Within optB88-vdW, Hf2W2N5 [C2/m] (+4.5% biaxial strain in the (001) plane) is found to have a calculated VBM–CBM gap of 0.00 eV.
Within HSE06@PBE, InGa2AlO6 [R3] (+2.4% biaxial strain in the (0001) plane, other dimensions held) is found to have a calculated VBM–CBM gap of 3.78 eV.
Within GW (G₀W₀@PBE), cubic perovskite PbSnO3 is found to have a calculated VBM–CBM gap of 2.64 eV. In the lab, PbSnO3 (Fd-3m) shows a band gap of 2.8 eV (powder, UV-vis diffuse reflectance).
Within GW (G₀W₀@PBEsol), ZrSiC2 [P63mc] is found to have a calculated VBM–CBM gap of 1.13 eV.
Within HSE06@PBE, Pb3HfZr2O9 [P3m1] (+3% biaxial strain in the (0001) plane, other dimensions held) is found to have a calculated VBM–CBM gap of 4.15 eV.
SrCaTi2O6 [I-42m] (-4.5% biaxial strain in the (001) plane) was studied in GW (G₀W₀@PBE), where its calculated VBM–CBM gap equals 3.97 eV.
BaSrHf2O6 [P4/mmm] was studied in PBE0@PBE, where its calculated VBM–CBM gap equals 6.11 eV.
corundum-type In2O3 [R-3c] was studied in HSE06@PBE, where its calculated VBM–CBM gap equals 2.71 eV. In experiments on In2O3 (R-3c), the optical gap is 3.7 eV (corundum (α)).
Within DFT (r2SCAN), HfTi3N4 [Cmmm] is found to have a calculated VBM–CBM gap of 0.00 eV.
Ga4Se3S [P3m1] (-1.5% biaxial strain in the (0001) plane) was studied in r²SCAN+rVV10, where its calculated VBM–CBM gap equals 1.61 eV.
CoNi2Cu [P2/m] was studied in DFT (r2SCAN), where its calculated VBM–CBM gap equals 0.00 eV.
Within HSE06@PBE, Si3GeO8 [Pmmm] is found to have a calculated VBM–CBM gap of 6.12 eV.
Within DFT (r2SCAN), an atomically thin sheet of Mo2Ta2Se3Te5 (on the lattice of Mo2V2Se3Te5) is found to have a calculated VBM–CBM gap of 0.00 eV.
Within B3LYP+SOC, AgBiO2 [R-3m] is found to have a calculated VBM–CBM gap of 1.93 eV.
CaI2 [Pnnm] was studied in GW (G₀W₀@PBE), where its calculated VBM–CBM gap equals 5.51 eV. In experiments on CaI2 (P-3m1), the band gap is 6.0 eV.
ScPb2SbO6 [P4/mmm] was studied in DFT (r2SCAN), where its calculated VBM–CBM gap equals 2.62 eV.
HfZrSiGeO8 [I-4m2] was studied in HSE06@PBE, where its calculated VBM–CBM gap equals 7.06 eV.
ZrSnS3Se [P3m1] was studied in HSE06@PBE, where its calculated VBM–CBM gap equals 1.16 eV.
Within PW91, cubic BaZrO3 [Pm-3m] is found to have a calculated VBM–CBM gap of 3.18 eV. As measured, BaZrO3 (Pm-3m) has a band gap of 5.3 eV (cubic perovskite).
Within mBJ, CaAl2HfO6 [Imm2] (at 6 GPa) is found to have a calculated VBM–CBM gap of 5.75 eV.
ordered MgBr1.5I0.5 [P3m1] (+3% uniaxial strain along [11-20], other dimensions held) was studied in HSE06@PBE, where its calculated VBM–CBM gap equals 3.91 eV.
Within DFT (PBE), B5N4P [R3m] is found to have a calculated VBM–CBM gap of 0.00 eV.
Within DFT (PBE), MoPtP2F2 [P3m1] (at 1.5 GPa) is found to have a calculated VBM–CBM gap of 0.00 eV.
Sr2ZrTaO6 [P4/mmm] was studied in DFT (PBE), where its calculated VBM–CBM gap equals 0.00 eV.